compound  symmetry  case  functional  remark  result  experiment
tetragonal Mn1 Rh2 Ti1  P4/mmm  in the ScMnRh₂ lattice  WC  -  element-resolved orbital moment for the most magnetic element 0.025 μB  -
rhombohedral Ra1 S1 Sr1 Te1  R3m  -  HSE06  -  Debye characteristic temperature from elastic data 199.0 K  -
tetragonal Ag6 Ca1 Pb2  P4/mmm  -  HSE06  doubtful: the k-mesh, or the interpolation on it, may be too coarse  average DOS within approximately ±0.2 eV of the Fermi level 0.309 states/eV per atom  -
trigonal Al5 Ni1 Ru4  P3m1  -  PET-OMat-S (machine-learned potential)  -  second-order elastic constant C44 3.50 GPa; polycrystalline Poisson's ratio ν (Hill average) 0.410  -
α-CaF₂  -  -  MACE-MPA-0 (machine-learned potential)  -  mean atomic volume 14.1 Å^3/atom  volume 13.59 Å³/atom (diffraction)
SiSn  I-4  -1.6% biaxial strain in the (001) plane  r2SCAN  -  conduction-band effective mass 0.26 mₑ  -
trigonal C3 N3 Nb2 W4  P3m1  -  r2SCAN  -  a 2.926 Å; lattice constant c 17.16 Å; D_calc 13.04 g/cc; mean nearest-neighbour distance 2.179 Å  -
Sr2NiO2ClI  I4mm  -  PBEsol  -  net magnetic moment μ 0.09 μ_B/atom  -
orthorhombic Co3 Fe2 Ga1  Cmmm  -  r2SCAN  -  average DOS within approximately ±0.2 eV of the Fermi level 0.203 states/eV per atom; electron spin polarization in an energy window around E_F 67.57 %; maximum site-projected spin moment 2.992 μB  -
cubic ordered Cd₀.₂₅Hg₀.₇₅S  P4̄3m  biaxial ε_∥ = +1.5%, (110) plane  r2SCAN  -  mean atomic volume 26.3 Å^3/atom  -
orthorhombic Fe1 Ir1 Ni1 Ta1  Pmmm  -  PBEsol  -  net magnetic moment μ 0.40 μ_B/atom  -
Sc2SbSe  Pmmn  -  OFR2  -  average DOS within approximately ±0.2 eV of the Fermi level 0.465 states/eV per atom  -
monoclinic Co2 F10 Pb1  C2  -  r2SCAN  -  calculated lowest unoccupied minus highest occupied band energy on the Brillouin-zone sampling grid (can exceed the band gap, 0 if smaller than 0.1 eV) 1.29 eV  -
Nb2MoGa2  P4/mbm  -  PBEsol  -  average DOS within approximately ±0.2 eV of the Fermi level 0.360 states/eV per atom  -
cubic Co2 Ge1 Ti1  Pm3̄m  -  r2SCAN  -  D_calc 7.912 g/cc; mean nearest-neighbour distance 2.528 Å; a 5.849 Å  -
tetragonal ordered InAs₀.₈₇₅Sb₀.₁₂₅  I4̄2m  -  HSE06  -  calculated lowest direct bandgap 0.281 eV  -
trigonal Ca3 Fe1 Nb2 O9  P3̄m1  at 6 gigapascals  PBEsol  -  volumetric strain -3.245 %  -
MgZn3STe3  Amm2  -2% uniaxial strain along [100]  GW (G₀W₀@PBE)  -  calculated bandgap 1.28 eV  -
Hf3V2C4N  R3m  -  PBEsol+DMFT  -  largest long-lived d-shell local moment in the paramagnetic state 0.319 μB; max. d-shell μ_inst 1.807 μB; m*/m_band 1.265  -
orthorhombic Cr1 Ni6 W1  Pmm2  -2% [010] uniaxial strain  PBEsol  -  average DOS within approximately ±0.4 eV of the Fermi level 0.903 states/eV per atom; maximum site-projected spin moment 1.152 μB; energy relative to the unstrained structure 4.975 meV atom⁻¹; σ_uniaxial (tensile > 0) -7.513 GPa  -
rhombohedral C3 Ti2 V2  R3̄m  -  PBEsol  -  formation energy per atom -0.63 eV atom⁻¹  -
orthorhombic ordered Ta₀.₅Nb₀.₅B₂  Cmmm  -  HSEsol+SOC  doubtful: it includes the strain energy of another functional's geometry  energy relative to the ordered P6/mmm structure -0.323 meV atom⁻¹  -
tetragonal Ag1 Au3 Pd20  I4/mmm  +2.4% [110] uniaxial strain  r2SCAN  -  a 5.597 Å; lattice constant c 23.57 Å; D_calc 12.72 g/cc; mean nearest-neighbour distance 2.742 Å; d_min(Ag–first shell) 2.799 Å; distance from silver to the furthest atom in its first coordination sphere 2.872 Å  -
cubic As1 Ca1 Rh1  P2₁3  at 2 gigapascals  SCAN+rVV10  -  average DOS within approximately ±0.4 eV of the Fermi level 0.290 states/eV per atom  -
rhombohedral Co3 Cu1 Nb2  R3̄m  -  PBEsol+DMFT  -  largest long-lived d-shell local moment in the paramagnetic state 0.317 μB; max. d-shell μ_inst 1.766 μB; m*/m_band 1.426  -
trigonal Nb3 S8 Ti1  P3̄m1  -  LDA  -  formation energy per atom -1.29 eV atom⁻¹  -
TeSe3O8  Pm  +1% uniaxial strain along [010]  r2SCAN+D3(BJ)  -  calculated bandgap 3.83 eV  -
monoclinic O4 Pd1 Pt1 Rb2  C2  C2 ordered phase  r2SCAN  -  formation energy per atom -1.02 eV atom⁻¹  -
BiGa2FeO6  R3  -  HSE06  not the ground state; doubtful: two programs disagree under PBEsol  calculated bandgap 2.74 eV  -
trigonal Mo1 Ru2 Ti3  P3̄m1  -  r2SCAN  -  average DOS within approximately ±0.4 eV of the Fermi level 0.756 states/eV per atom  -
orthorhombic Ag1 Au1 La2 Sn4  Amm2  -  r2SCAN+rVV10+SOC  -  mean atomic volume 25.4 Å^3/atom  -
Sr3Bi2Se6  R-3m  +1.2% uniaxial strain along [1-100]  r2SCAN+D3(BJ)  -  hole effective mass (harmonic mean over directions) 0.648 mₑ; energy relative to the unstrained structure 0.786 meV atom⁻¹; σ_uniaxial (tensile > 0) 0.749 GPa  -